DFT results

NaCl-type NdN
functional: PBE
mean atomic volume: 16.6 A^3/atom
experimental value: volume 16.87 Å³/atom (diffraction)

cubic Li6VBr8 in Fm-3m, No. 225
functional: PET-OMat-S (machine-learned potential)
K_0: 23 GPa

monoclinic NbWSi4 in C2/m, No. 12, (1 0 0)-oriented surface, 16.1 Å film
functional: PBE
E_vac − E_F: 4.27 eV

AlGaF6 in R-3
functional: PET-MAD-S 1.6 (machine-learned potential)
Voigt–Reuss–Hill shear modulus: 56.00 GPa
Hill-averaged Young's modulus: 116.8 GPa
mixing enthalpy with respect to R-3c GaF3 and R-3c AlF3: 4.998 meV atom⁻¹
Poisson's ratio ν_H in the Hill approximation: 0.043
v_L (polycrystal): 5.436 km/s
polycrystalline shear wave velocity: 3.757 km/s

Ti2SiGe3 in C2, (100) surface, 4.3 Å film
functional: PBE
near-Fermi-level density of states (DOS, window half-width ≈ 0.2 eV): 0.785 states/eV per atom

monoclinic CsRbGe2Br6 in Pm, No. 6, neutral Ge self-interstitial, 30-atom cell
functional: PBEsol
largest displacement of a host atom: 1.392 Å

triclinic Sb4S3Te3 in P1, No. 1, Br incorporated on the Te sublattice (site 3 of 3), 1 in 9
functional: PBE+D3(BJ)
length of lattice vector a: 4.118 Å
b lattice parameter: 7.090 Å
length of lattice vector c: 9.814 Å
average distance from the dopant site to its 3 nearest neighbors: 3.042 Å
relative change in volume per atom: 0.900 %

hausmannite (Mn3O4)
functional: RPBE
remark: not the ground state
largest local magnetic moment (spin contribution): 4.500 μ_B
experimental value: ordered moment 4.34 μB (hausmannite, for Mn, 4.7 K, tetrahedral A site)